Relaxed structures from a DFT study of Pt on Zr's site in ZrSiO4 (I41/amd)

They can include metastable forms and reference structures, such as a clean host or a free molecule. Learned potentials proposed many of the starting structures, and made any amorphous part.

A periodic cell (O64PtSi16Zr15, charge +2, net moment 2 μB), relaxed in HSE06 with forces of up to 0.22 eV/Å left:
96
Lattice="6.6226 -6.6226 5.988 6.6226 6.6226 5.988 -6.6226 -6.6226 5.988" pbc="T T T"
O -1.21 -1.659 2.661
O 1.21 -1.659 2.66
Si 0 -1.659 3.739
Zr 3.315 1.646 3.752
O 3.378 -2.873 4.169
O 3.379 -0.445 4.169
O 0 -2.867 4.824
O 0 -0.452 4.824
Si 3.437 -1.66 5.245
Zr 0.001 -4.949 5.272
O -4.548 -4.959 5.669
O -2.106 -4.959 5.665
O 2.106 -4.959 5.665
O 4.548 -4.96 5.669
O 2.107 1.639 5.666
O 4.548 1.641 5.669
O 2.198 -1.659 6.319
O 4.696 -1.659 6.326
Si -3.325 -4.962 6.742
Si 3.325 -4.962 6.742
Zr 0.001 -1.659 6.7
Si 3.325 1.643 6.743
Zr 6.622 4.966 6.755
O 6.623 -6.087 7.148
O 0 -3.73 7.149
O 6.623 2.77 7.148
O 0 -6.168 7.168
O 6.623 -3.616 7.196
Pt 6.623 -1.66 7.206
O 6.623 0.299 7.193
O -3.32 -6.176 7.824
O 3.32 -6.177 7.824
O -3.343 -3.737 7.813
O 3.343 -3.737 7.812
O 3.344 0.418 7.813
O 3.32 2.858 7.824
Zr -3.312 -8.282 8.229
Zr 3.312 -8.282 8.226
Si 0 -4.946 8.229
Zr 3.23 -1.66 8.248
Si 6.623 -4.919 8.267
Si 6.623 1.6 8.266
O -1.217 -8.282 8.602
O 1.217 -8.282 8.603
O -1.199 -1.659 8.641
O 1.2 -1.659 8.641
O 5.408 -1.659 8.73
O 7.839 -1.66 8.731
O -1.216 -4.922 9.305
O 1.216 -4.921 9.306
O 5.407 -4.927 9.327
O 7.839 -4.927 9.327
O 5.407 1.609 9.326
O 7.838 1.609 9.326
Si 0 -8.288 9.659
Zr 3.308 -4.977 9.737
Si 0.001 -1.658 9.736
Zr 3.306 1.658 9.739
Zr 9.938 1.658 9.741
Si 6.623 -1.66 9.865
O 3.297 -2.87 10.149
O 9.949 -2.87 10.149
O 3.298 -0.449 10.149
O 9.949 -0.449 10.149
O 3.245 -9.495 10.157
O 3.244 -7.069 10.157
O -0.001 -9.568 10.618
O -0.001 -6.998 10.612
O 0 -2.866 10.821
O 0 -0.451 10.821
O 6.622 -2.889 10.86
O 6.623 -0.43 10.86
Zr 0 -11.623 11.19
Si 3.185 -8.282 11.234
Zr -0.001 -4.934 11.191
Si 3.295 -1.659 11.234
Si 9.951 -1.659 11.234
Zr 6.623 -4.993 11.258
O 2.074 -4.982 11.656
O 4.516 -4.983 11.653
O 1.925 -8.281 12.314
O 4.424 -8.282 12.308
O 2.078 -1.659 12.311
O 4.519 -1.659 12.297
O 8.726 -1.66 12.296
O 11.168 -1.659 12.311
Si 3.297 -4.98 12.73
Zr 6.623 -1.659 12.758
O 6.622 -6.211 13.136
O 6.623 -3.774 13.156
O 3.279 -6.204 13.801
O 3.303 -3.766 13.812
Zr 3.394 -8.282 14.238
Si 6.623 -4.996 14.217
O 5.406 -5.022 15.292
O 7.839 -5.023 15.292

A periodic cell (O64PtSi16Zr15, charge +1, net moment 1 μB), relaxed in HSE06 with forces of up to 0.12 eV/Å left:
96
Lattice="6.6226 -6.6226 5.988 6.6226 6.6226 5.988 -6.6226 -6.6226 5.988" pbc="T T T"
O -1.215 -1.66 2.657
O 1.216 -1.66 2.657
Si 0 -1.659 3.727
Zr 3.321 1.648 3.754
O 3.374 -2.873 4.175
O 3.374 -0.445 4.175
O 0 -2.867 4.815
O 0 -0.452 4.815
Zr 0.001 -4.952 5.271
Si 3.437 -1.659 5.253
O -4.54 -4.961 5.661
O -2.104 -4.958 5.672
O 2.104 -4.957 5.672
O 4.539 -4.961 5.661
O 2.103 1.639 5.672
O 4.539 1.643 5.661
O 2.19 -1.659 6.319
O 4.677 -1.659 6.345
Si -3.328 -4.961 6.743
Si 3.327 -4.962 6.743
Zr 0.002 -1.658 6.694
Si 3.327 1.643 6.743
Zr 6.623 4.964 6.732
O -0.001 -3.723 7.134
O 0 -6.158 7.174
O 6.624 -6.084 7.151
O 6.621 -3.608 7.22
Pt 6.627 -1.661 7.222
O 6.621 0.289 7.22
O 6.623 2.766 7.151
O -3.319 -6.173 7.827
O 3.319 -6.174 7.826
O -3.353 -3.734 7.81
O 3.351 -3.735 7.811
O 3.351 0.417 7.812
O 3.319 2.856 7.827
Zr -3.294 -8.282 8.237
Zr 3.295 -8.282 8.237
Si 0 -4.93 8.228
Zr 3.234 -1.66 8.246
Si 6.623 -4.925 8.269
Si 6.623 1.607 8.269
O -1.213 -8.282 8.635
O 1.213 -8.282 8.634
O -1.199 -1.659 8.639
O 1.202 -1.659 8.639
O 5.413 -1.659 8.743
O 7.838 -1.659 8.746
O -1.229 -4.882 9.282
O 1.229 -4.881 9.282
O 5.407 -4.928 9.332
O 7.84 -4.927 9.332
O 5.406 1.609 9.332
O 7.839 1.609 9.332
Si 0 -8.282 9.748
Zr 3.302 -4.974 9.74
Si 0.002 -1.659 9.744
Zr 3.3 1.656 9.741
Zr 9.943 1.657 9.742
Si 6.624 -1.66 9.885
O 3.249 -9.496 10.164
O 3.249 -7.067 10.164
O 3.313 -2.867 10.152
O 9.935 -2.868 10.153
O 3.313 -0.45 10.152
O 9.935 -0.45 10.153
O 0.001 -9.612 10.632
O 0.001 -6.951 10.631
O 0.001 -2.869 10.821
O 0.001 -0.45 10.821
O 6.623 -2.891 10.875
O 6.623 -0.428 10.875
Zr 0 -11.551 11.168
Si 3.186 -8.281 11.24
Zr -0.001 -5.012 11.167
Si 3.307 -1.659 11.241
Si 9.941 -1.659 11.242
Zr 6.622 -4.99 11.258
O 2.083 -4.98 11.649
O 4.519 -4.984 11.66
O 1.938 -8.281 12.33
O 4.43 -8.282 12.308
O 2.09 -1.659 12.312
O 4.527 -1.659 12.31
O 8.72 -1.659 12.31
O 11.157 -1.659 12.313
Si 3.295 -4.98 12.73
Zr 6.623 -1.659 12.809
O 6.622 -6.217 13.122
O 6.623 -3.783 13.161
O 3.27 -6.207 13.799
O 3.303 -3.768 13.815
Zr 3.394 -8.282 14.239
Si 6.622 -5.01 14.216
O 5.394 -5.058 15.27
O 7.851 -5.059 15.27

A periodic cell (O64PtSi16Zr15), relaxed in HSE06 with forces of up to 0.37 eV/Å left:
96
Lattice="6.6226 -6.6226 5.988 6.6226 6.6226 5.988 -6.6226 -6.6226 5.988" pbc="T T T"
O -1.219 -1.659 2.659
O 1.219 -1.659 2.66
Si 0 -1.66 3.726
Zr 3.321 1.649 3.747
O 3.36 -2.872 4.171
O 3.36 -0.446 4.171
O 0 -2.867 4.814
O 0 -0.452 4.814
Zr -0.001 -4.95 5.258
Si 3.418 -1.659 5.255
O -4.528 -4.972 5.656
O -2.098 -4.962 5.671
O 2.098 -4.962 5.67
O 4.528 -4.972 5.655
O 2.098 1.643 5.67
O 4.529 1.653 5.655
O 2.159 -1.659 6.311
O 4.622 -1.659 6.356
Si -3.321 -4.967 6.74
Si 3.321 -4.966 6.739
Zr 0 -1.66 6.704
Si 3.322 1.648 6.739
Zr 6.623 4.963 6.727
O 0 -3.732 7.137
O 0 -6.162 7.172
O 6.623 -6.12 7.162
O 6.623 -3.662 7.195
Pt 6.624 -1.659 7.201
O 6.623 0.344 7.195
O 6.622 2.801 7.162
O -3.319 -6.181 7.82
O 3.319 -6.181 7.82
O -3.333 -3.747 7.813
O 3.333 -3.747 7.813
O 3.333 0.428 7.812
O 3.319 2.862 7.819
Zr -3.296 -8.282 8.237
Zr 3.296 -8.282 8.239
Si 0 -4.938 8.233
Zr 3.254 -1.659 8.224
Si 6.623 -4.926 8.253
Si 6.623 1.607 8.254
O -1.214 -8.283 8.626
O 1.215 -8.283 8.626
O -1.204 -1.66 8.639
O 1.205 -1.66 8.639
O 5.41 -1.66 8.736
O 7.836 -1.66 8.736
O -1.23 -4.894 9.285
O 1.23 -4.894 9.284
O 5.408 -4.941 9.331
O 7.837 -4.941 9.331
O 5.407 1.622 9.33
O 7.838 1.623 9.331
Si 0 -8.282 9.74
Zr 3.302 -4.973 9.737
Si 0 -1.659 9.742
Zr 3.302 1.654 9.737
Zr 9.944 1.655 9.735
Si 6.622 -1.66 9.865
O 3.317 -2.869 10.146
O 9.929 -2.869 10.146
O 3.317 -0.45 10.146
O 9.929 -0.45 10.145
O 3.263 -9.496 10.159
O 3.263 -7.068 10.159
O 0 -9.61 10.62
O 0 -6.953 10.618
O 0 -2.873 10.817
O 0 -0.446 10.818
O 6.622 -2.889 10.867
O 6.623 -0.429 10.866
Zr 0 -11.532 11.195
Si 3.205 -8.282 11.242
Zr 0.001 -5.032 11.195
Zr 6.622 -4.991 11.248
Si 3.308 -1.659 11.231
Si 9.938 -1.659 11.231
O 2.094 -4.97 11.644
O 4.525 -4.98 11.659
O 2 -8.282 12.343
O 4.463 -8.282 12.299
O 2.094 -1.659 12.306
O 4.528 -1.659 12.302
O 8.718 -1.659 12.302
O 11.151 -1.659 12.307
Si 3.301 -4.975 12.728
Zr 6.622 -1.66 12.798
O 6.623 -6.211 13.126
O 6.623 -3.779 13.16
O 3.29 -6.195 13.8
O 3.304 -3.76 13.808
Zr 3.369 -8.282 14.211
Si 6.623 -5.003 14.221
O 5.393 -5.047 15.273
O 7.853 -5.047 15.273

A periodic cell (O64PtSi16Zr15, charge -1, net moment 1 μB), relaxed in HSE06 with forces of up to 0.21 eV/Å left:
96
Lattice="6.6226 -6.6226 5.988 6.6226 6.6226 5.988 -6.6226 -6.6226 5.988" pbc="T T T"
O -1.202 -1.659 2.66
O 1.229 -1.659 2.665
Si 0.014 -1.659 3.735
Zr 3.317 1.66 3.746
O 3.344 -2.873 4.169
O 3.344 -0.445 4.169
O 0.021 -2.879 4.805
O 0.02 -0.44 4.805
Zr 0.002 -4.966 5.255
Si 3.371 -1.659 5.254
O -2.096 -4.973 5.671
O 2.094 -4.957 5.669
O 4.519 -4.971 5.654
O -4.529 -4.949 5.666
O 2.094 1.638 5.669
O 4.52 1.652 5.654
O 2.125 -1.659 6.308
O 4.548 -1.659 6.37
Si -3.317 -4.968 6.742
Si 3.315 -4.963 6.741
Zr 0.019 -1.659 6.731
Si 3.316 1.644 6.741
Zr 6.627 4.963 6.735
O 0.006 -3.743 7.142
Pt 6.504 -1.658 7.144
O -0.001 -6.169 7.181
O 6.621 -6.131 7.173
O 6.564 -3.681 7.158
O 6.564 0.363 7.158
O 6.621 2.813 7.173
O -3.319 -6.186 7.818
O 3.318 -6.18 7.817
O -3.302 -3.759 7.823
O 3.319 -3.75 7.822
O 3.319 0.431 7.821
O 3.318 2.861 7.816
Zr -3.29 -8.282 8.238
Zr 3.311 -8.283 8.236
Si 0 -4.944 8.24
Si 6.61 -4.912 8.241
Si 6.61 1.594 8.241
Zr 3.275 -1.658 8.256
O -1.207 -8.282 8.623
O 1.229 -8.282 8.629
O -1.213 -1.66 8.655
O 1.203 -1.66 8.655
O 7.83 -1.66 8.734
O 5.273 -1.659 8.943
O -1.23 -4.902 9.293
O 1.23 -4.907 9.292
O 5.404 -4.929 9.332
O 7.834 -4.922 9.313
O 5.404 1.611 9.332
O 7.835 1.604 9.313
Si 0.01 -8.282 9.735
Zr 3.3 -4.969 9.742
Si -0.008 -1.659 9.749
Zr 9.939 1.644 9.732
Zr 3.3 1.651 9.74
Si 6.617 -1.659 9.84
O 3.328 -9.495 10.147
O 3.328 -7.069 10.147
O 3.244 -2.886 10.18
O 9.93 -2.876 10.156
O 3.243 -0.433 10.18
O 9.93 -0.442 10.157
O 0.002 -9.61 10.613
O 0.002 -6.953 10.612
O 0.001 -2.875 10.827
O 0.001 -0.444 10.827
O 6.663 -2.883 10.884
O 6.664 -0.435 10.885
Zr -0.004 -11.527 11.209
Si 3.326 -8.282 11.24
Zr -0.004 -5.037 11.211
Zr 6.625 -4.975 11.245
Si 3.291 -1.659 11.239
Si 9.94 -1.659 11.228
O 2.093 -4.992 11.655
O 4.527 -4.969 11.659
O 4.589 -8.282 12.278
O 2.092 -1.659 12.333
O 4.526 -1.659 12.292
O 8.733 -1.659 12.314
O 11.156 -1.659 12.307
O 2.183 -8.282 12.361
Si 3.306 -4.973 12.73
Zr 6.634 -1.66 12.776
O 6.629 -6.198 13.131
O 6.622 -3.772 13.169
O 3.321 -6.182 13.81
O 3.304 -3.755 13.805
Zr 3.325 -8.281 14.187
Si 6.622 -4.997 14.228
O 5.393 -5.039 15.28
O 7.853 -5.033 15.279

A periodic cell (O64PtSi16Zr15, charge -2), relaxed in HSE06:
96
Lattice="6.6226 -6.6226 5.988 6.6226 6.6226 5.988 -6.6226 -6.6226 5.988" pbc="T T T"
O -1.224 -1.653 2.676
O 1.225 -1.653 2.676
Si 0 -1.653 3.736
Zr 3.322 1.669 3.736
O 3.372 -2.865 4.176
O 3.372 -0.44 4.175
O 0 -2.877 4.796
O 0 -0.429 4.796
Zr 0 -4.981 5.228
Si 3.382 -1.653 5.273
O -4.523 -4.961 5.647
O 4.523 -4.961 5.647
O 4.524 1.655 5.647
O -2.097 -4.959 5.653
O 2.098 -4.959 5.653
O 2.098 1.653 5.653
O 2.113 -1.653 6.289
O 4.542 -1.653 6.426
Si -3.317 -4.959 6.73
Si 3.317 -4.959 6.73
Zr 0 -1.653 6.721
Pt 6.624 -1.651 6.725
Si 3.317 1.653 6.729
Zr 6.623 4.97 6.739
O 6.623 -3.736 7.033
O 6.623 0.432 7.033
O 0.001 -3.739 7.115
O 0.001 -6.159 7.167
O 6.623 -6.165 7.171
O 6.623 2.86 7.171
O -3.316 -6.178 7.807
O 3.316 -6.178 7.807
O -3.316 -3.752 7.812
O 3.316 -3.752 7.813
O 3.316 0.447 7.812
O 3.316 2.873 7.806
Zr -3.294 -8.276 8.23
Zr 3.295 -8.276 8.231
Si 0 -4.93 8.221
Si 6.623 -4.894 8.186
Si 6.623 1.59 8.187
Zr 3.351 -1.652 8.265
O -1.224 -8.276 8.567
O 1.224 -8.275 8.567
O -1.208 -1.653 8.634
O 1.209 -1.653 8.634
O 5.247 -1.653 8.982
O 7.999 -1.653 8.983
O -1.236 -4.867 9.263
O 1.236 -4.867 9.263
O 5.411 -4.904 9.284
O 7.835 -4.904 9.284
O 5.41 1.6 9.284
O 7.835 1.599 9.284
Si 0 -8.276 9.664
Zr 3.301 -4.954 9.725
Si 0 -1.653 9.723
Zr 3.302 1.648 9.724
Zr 9.945 1.648 9.723
Si 6.623 -1.653 9.783
O 3.251 -9.488 10.164
O 3.251 -7.063 10.163
O 3.215 -2.889 10.184
O 10.031 -2.889 10.184
O 3.215 -0.417 10.184
O 10.031 -0.417 10.184
O 0 -9.652 10.464
O 0 -6.899 10.463
O 0 -2.861 10.813
O 0 -0.444 10.813
O 6.622 -2.877 10.88
O 6.623 -0.429 10.88
Zr 0 -11.549 11.183
Zr 0.001 -5.002 11.184
Zr 6.623 -4.947 11.217
Si 3.279 -1.653 11.227
Si 9.967 -1.653 11.227
Si 3.241 -8.275 11.261
O 2.1 -4.967 11.635
O 4.526 -4.969 11.641
O 4.51 -8.275 12.277
O 2.086 -1.652 12.332
O 4.507 -1.652 12.282
O 8.739 -1.652 12.281
O 11.16 -1.652 12.332
O 2.081 -8.275 12.414
Si 3.306 -4.969 12.718
Zr 6.623 -1.653 12.717
O 6.623 -6.19 13.103
O 6.623 -3.769 13.154
O 3.307 -6.176 13.8
O 3.307 -3.75 13.795
Si 6.623 -4.997 14.208
Zr 3.272 -8.275 14.253
O 5.387 -5.061 15.251
O 7.859 -5.061 15.251

A periodic cell (O64PtSi16Zr15, charge -3, net moment 1 μB), relaxed in HSE06 with forces of up to 0.27 eV/Å left:
96
Lattice="6.6226 -6.6226 5.988 6.6226 6.6226 5.988 -6.6226 -6.6226 5.988" pbc="T T T"
O -1.232 -1.645 2.696
O 1.233 -1.645 2.696
Si 0 -1.647 3.744
Zr 3.323 1.673 3.743
O 3.33 -2.866 4.164
O 3.33 -0.434 4.164
O 0 -2.876 4.798
O 0 -0.418 4.799
Zr 0 -4.97 5.242
Si 3.3 -1.65 5.256
O 4.517 1.668 5.65
O -4.517 -4.966 5.652
O -2.095 -4.954 5.671
O 2.095 -4.954 5.671
O 4.518 -4.966 5.652
O 2.095 1.654 5.671
O 2.026 -1.648 6.26
O 4.42 -1.652 6.401
Si -3.317 -4.956 6.739
Si 3.318 -4.956 6.739
Pt 6.623 -1.665 6.678
Zr 0 -1.645 6.739
Si 3.319 1.657 6.738
Zr 6.623 4.974 6.737
O 6.623 -3.87 7.07
O 0.001 -3.74 7.127
O 6.623 0.58 7.07
O 6.623 -6.258 7.225
O 0.001 -6.161 7.18
O 6.623 2.968 7.234
O -3.318 -6.177 7.809
O 3.318 -6.176 7.809
O -3.316 -3.753 7.822
O 3.317 -3.753 7.822
O 3.321 0.455 7.822
O 3.318 2.879 7.807
Zr -3.299 -8.271 8.235
Zr 3.3 -8.27 8.235
Si 6.623 -4.979 8.222
Si 0 -4.929 8.232
Zr 3.369 -1.649 8.242
Si 6.623 1.685 8.224
O -1.225 -8.269 8.593
O 1.226 -8.269 8.593
O -1.216 -1.65 8.652
O 1.217 -1.65 8.651
O 5.24 -1.651 8.986
O 8.006 -1.652 8.987
O -1.242 -4.864 9.264
O 1.243 -4.864 9.264
O 5.408 -4.946 9.315
O 7.838 -4.945 9.316
O 5.408 1.649 9.317
O 7.838 1.649 9.318
Si 0 -8.28 9.704
Zr 3.301 -4.95 9.732
Si 0 -1.65 9.731
Zr 3.299 1.649 9.732
Zr 9.946 1.649 9.731
Si 6.623 -1.649 9.773
O 3.294 -9.488 10.152
O 3.293 -7.057 10.152
O 3.229 -2.891 10.195
O 10.017 -2.891 10.195
O 3.23 -0.409 10.194
O 10.016 -0.41 10.194
O 0 -9.7 10.422
O 0 -6.866 10.454
O 0 -2.865 10.813
O 0 -0.436 10.814
O 6.623 -2.874 10.878
O 6.623 -0.422 10.876
Zr 0.001 -11.543 11.224
Si 3.324 -8.272 11.245
Zr 0 -5.006 11.221
Zr 6.623 -4.949 11.232
Si 3.29 -1.649 11.229
Si 9.956 -1.649 11.229
O 2.106 -4.955 11.638
O 4.528 -4.968 11.659
O 4.597 -8.27 12.248
O 2.096 -1.649 12.331
O 4.515 -1.648 12.29
O 8.731 -1.648 12.29
O 11.15 -1.648 12.332
O 2.203 -8.274 12.389
Si 3.304 -4.966 12.726
Zr 6.622 -1.646 12.731
O 6.623 -6.176 13.115
O 6.623 -3.758 13.169
O 3.302 -6.168 13.81
O 3.305 -3.744 13.795
Zr 3.254 -8.271 14.229
Si 6.623 -4.987 14.226
O 5.377 -5.069 15.252
O 7.869 -5.069 15.252

A periodic cell (O64PtSi16Zr15, charge -4), relaxed in HSE06:
96
Lattice="6.6226 -6.6226 5.988 6.6226 6.6226 5.988 -6.6226 -6.6226 5.988" pbc="T T T"
O -1.246 -1.638 2.744
O 1.247 -1.637 2.744
Zr 3.329 1.695 3.742
Si 0 -1.647 3.776
O 3.325 -0.419 4.15
O 3.352 -2.861 4.184
O 0 -0.433 4.842
O 0 -2.855 4.874
Si 3.342 -1.624 5.242
Zr 0 -4.969 5.351
O -4.525 -4.999 5.639
O 4.525 -4.998 5.639
O -2.115 -4.947 5.708
O 2.116 -4.948 5.708
O 2.108 1.645 5.693
O 4.538 1.635 5.674
Pt 6.622 -1.382 6.074
O 2.127 -1.657 6.319
O 4.573 -1.535 6.274
Zr 6.623 4.977 6.743
Si -3.347 -4.946 6.75
Si 3.347 -4.946 6.75
Zr 0 -1.73 6.796
Si 3.333 1.645 6.755
O 6.623 -3.883 7.061
O 0.001 -6.215 7.169
O 0.001 -3.838 7.189
O 6.623 -6.282 7.255
O 6.624 0.677 7.276
O 6.623 3.064 7.349
O -3.322 -6.161 7.822
O 3.322 -6.16 7.822
O -3.435 -3.714 7.789
O 3.434 -3.714 7.79
O 3.382 0.441 7.833
O 3.328 2.868 7.822
Zr -3.285 -8.27 8.247
Zr 3.285 -8.27 8.248
Si 6.623 -4.977 8.222
Zr 3.415 -1.642 8.248
Si 0 -5.116 8.398
Si 6.623 1.82 8.358
O -1.242 -8.332 8.62
O 1.242 -8.332 8.619
O -1.22 -1.697 8.672
O 1.221 -1.697 8.672
O 5.309 -1.656 8.857
O 7.937 -1.656 8.859
O -1.346 -4.684 9.223
O 1.346 -4.684 9.223
O 5.415 -4.954 9.332
O 7.831 -4.955 9.332
O 5.398 1.74 9.422
O 7.848 1.74 9.423
O 0 -6.522 9.74
Zr 3.294 -4.927 9.732
Si 0 -8.274 9.784
Si 0 -1.73 9.765
Si 6.623 -1.65 9.758
Zr 3.297 1.651 9.753
Zr 9.949 1.651 9.751
O 3.299 -7.041 10.138
O 0.002 -9.916 10.155
O 3.271 -9.484 10.172
O 3.298 -2.873 10.199
O 9.948 -2.873 10.199
O 3.295 -0.424 10.188
O 9.952 -0.425 10.188
O 0 -0.483 10.823
O 0 -2.914 10.88
O 6.623 -2.876 10.868
O 6.623 -0.433 10.862
Zr 0 -11.561 11.216
Si 3.281 -8.247 11.229
Si 3.309 -1.645 11.245
Si 9.937 -1.645 11.245
Zr 0.001 -5.214 11.321
Zr 6.623 -4.981 11.253
O 2.085 -4.987 11.662
O 4.515 -4.977 11.682
O 4.496 -8.28 12.307
O 2.049 -8.157 12.261
O 4.528 -1.65 12.309
O 2.115 -1.638 12.341
O 8.718 -1.65 12.309
O 11.131 -1.639 12.342
Si 3.29 -4.978 12.744
Zr 6.623 -1.688 12.768
O 6.623 -6.225 13.116
O 6.624 -3.809 13.173
O 3.242 -6.182 13.821
O 3.294 -3.754 13.81
Zr 3.208 -8.265 14.235
Si 6.623 -5.037 14.248
O 5.337 -5.209 15.214
O 7.909 -5.211 15.214

A periodic cell (O64PtSi16Zr15, charge +1, net moment 1 μB), relaxed in HSE06 with forces of up to 0.31 eV/Å left:
96
Lattice="6.6226 -6.6226 5.988 6.6226 6.6226 5.988 -6.6226 -6.6226 5.988" pbc="T T T"
O -1.213 -1.652 2.664
O 1.213 -1.652 2.664
Si 0 -1.659 3.74
Zr 3.309 1.646 3.75
O 3.362 -2.871 4.166
O 3.364 -0.445 4.168
O 0 -2.869 4.823
O 0 -0.452 4.825
Zr 0 -4.952 5.258
Si 3.417 -1.66 5.25
O -4.53 -4.971 5.663
O -2.095 -4.963 5.667
O 2.096 -4.962 5.667
O 4.531 -4.972 5.662
O 2.103 1.643 5.666
O 4.539 1.66 5.665
O 2.169 -1.663 6.316
O 4.642 -1.65 6.335
Si -3.316 -4.967 6.741
Si 3.317 -4.967 6.74
Zr 0 -1.662 6.71
Si 3.321 1.649 6.743
Zr 6.623 5.002 6.751
O 0.002 -6.177 7.168
O 6.623 -6.108 7.166
O 0 -3.739 7.166
O 6.622 -3.654 7.193
Pt 6.622 -1.653 7.181
O 6.622 0.363 7.157
O 6.623 2.817 7.16
O -3.316 -6.183 7.821
O 3.317 -6.183 7.821
O -3.318 -3.75 7.819
O 3.32 -3.75 7.819
O 3.331 0.428 7.814
O 3.32 2.866 7.82
Zr -3.316 -8.282 8.234
Zr 3.315 -8.282 8.235
Si 0.002 -4.963 8.237
Zr 3.253 -1.658 8.225
Si 6.623 1.607 8.25
Si 6.623 -4.91 8.259
O -1.219 -8.288 8.611
O 1.219 -8.289 8.611
O -1.205 -1.652 8.643
O 1.205 -1.652 8.643
O 5.411 -1.654 8.72
O 7.835 -1.654 8.719
O -1.207 -4.964 9.325
O 1.211 -4.956 9.324
O 5.409 -4.938 9.333
O 7.838 -4.938 9.333
O 5.409 1.62 9.322
O 7.837 1.62 9.322
Si 0 -8.395 9.662
Zr 3.314 -4.976 9.738
Si 0 -1.636 9.735
Zr 3.302 1.655 9.737
Zr 9.944 1.655 9.736
Si 6.623 -1.658 9.847
O 3.302 -2.871 10.145
O 9.945 -2.871 10.145
O 3.311 -0.451 10.143
O 9.934 -0.451 10.142
O 3.261 -9.494 10.154
O 3.257 -7.068 10.156
O -0.012 -7.01 10.597
O 0.001 -9.604 10.652
O -0.001 -2.854 10.815
O 0 -0.438 10.824
O 6.623 -2.886 10.854
O 6.623 -0.432 10.855
Zr 0.001 -11.565 11.21
Si 3.205 -8.282 11.238
Zr 0.001 -4.894 11.233
Si 3.301 -1.659 11.228
Si 9.945 -1.66 11.228
Zr 6.623 -4.993 11.252
O 2.084 -4.964 11.654
O 4.52 -4.979 11.655
O 1.979 -8.271 12.32
O 4.453 -8.285 12.303
O 2.084 -1.657 12.306
O 4.522 -1.66 12.297
O 8.724 -1.661 12.297
O 11.162 -1.657 12.306
Si 3.302 -4.974 12.731
Zr 6.623 -1.66 12.753
O 6.623 -6.21 13.13
O 6.623 -3.774 13.161
O 3.292 -6.194 13.802
O 3.303 -3.757 13.808
Zr 3.37 -8.28 14.213
Si 6.623 -5.002 14.223
O 5.399 -5.034 15.283
O 7.847 -5.034 15.283

A periodic cell (O64PtSi16Zr15, charge +2), relaxed in HSE06 with forces of up to 0.12 eV/Å left:
96
Lattice="6.6226 -6.6226 5.988 6.6226 6.6226 5.988 -6.6226 -6.6226 5.988" pbc="T T T"
O -1.218 -1.647 2.661
O 1.219 -1.647 2.662
Si 0 -1.641 3.731
Zr 3.301 1.655 3.74
O 3.405 -2.865 4.173
O 3.375 -0.432 4.18
O -0.001 -2.842 4.833
O 0.001 -0.43 4.807
Si 3.419 -1.65 5.234
Zr 0.001 -4.941 5.253
O -4.52 -4.99 5.646
O 4.52 -4.989 5.646
O -2.09 -4.956 5.66
O 2.091 -4.954 5.661
O 2.1 1.653 5.651
O 4.537 1.667 5.658
O 2.21 -1.661 6.322
O 4.654 -1.66 6.396
Si -3.312 -4.965 6.733
Si 3.313 -4.965 6.733
Zr 0 -1.65 6.697
Si 3.316 1.653 6.736
Zr 6.622 5.006 6.75
Pt 6.625 -1.524 6.924
O 0 -6.168 7.138
O 6.62 -3.601 7.07
O 6.629 0.456 7.113
O 6.622 2.852 7.144
O 6.624 -6.075 7.163
O 0 -3.732 7.181
O -3.318 -6.176 7.823
O 3.317 -6.177 7.822
O -3.307 -3.743 7.812
O 3.308 -3.742 7.813
O 3.347 0.421 7.799
O 3.301 2.868 7.819
Zr -3.303 -8.275 8.232
Zr 3.305 -8.275 8.232
Si 0 -4.975 8.232
Si 6.622 -4.833 8.21
Zr 3.229 -1.656 8.26
Si 6.623 1.674 8.257
O -1.202 -1.653 8.636
O 1.201 -1.653 8.636
O 5.473 -1.618 8.594
O 7.772 -1.639 8.593
O -1.208 -8.211 8.67
O 1.21 -8.208 8.671
O -1.201 -5.01 9.332
O 1.202 -5.01 9.332
O 5.411 -4.873 9.293
O 7.835 -4.871 9.293
O 5.405 1.656 9.313
O 7.84 1.661 9.314
Si 0 -8.434 9.725
Zr 3.323 -4.968 9.727
Si 0 -1.664 9.73
Zr 3.294 1.653 9.729
Zr 9.952 1.653 9.73
Si 6.623 -1.634 9.79
O 3.328 -2.859 10.14
O 9.918 -2.86 10.14
O 3.361 -0.46 10.135
O 9.884 -0.459 10.136
O 3.219 -9.489 10.16
O 3.251 -7.055 10.167
O 0.004 -9.775 10.517
O 0 -2.884 10.798
O 6.617 -2.854 10.809
O 0 -0.484 10.83
O 6.629 -0.415 10.804
O -0.005 -7.353 11.035
Zr 0 -11.636 11.184
Si 3.205 -8.273 11.221
Zr 6.622 -4.968 11.222
Zr 0 -4.905 11.205
Si 3.321 -1.656 11.24
Si 9.925 -1.656 11.24
O 2.087 -4.953 11.643
O 4.524 -4.971 11.64
O 4.413 -8.283 12.311
O 2.093 -1.651 12.299
O 4.536 -1.656 12.316
O 8.709 -1.66 12.316
O 11.152 -1.651 12.299
O 1.969 -8.279 12.38
Si 3.306 -4.969 12.723
Zr 6.623 -1.641 12.77
O 6.623 -6.209 13.089
O 6.624 -3.759 13.172
O 3.272 -6.2 13.787
O 3.322 -3.754 13.807
Zr 3.393 -8.277 14.249
Si 6.623 -5.02 14.206
O 5.385 -5.121 15.248
O 7.86 -5.123 15.249
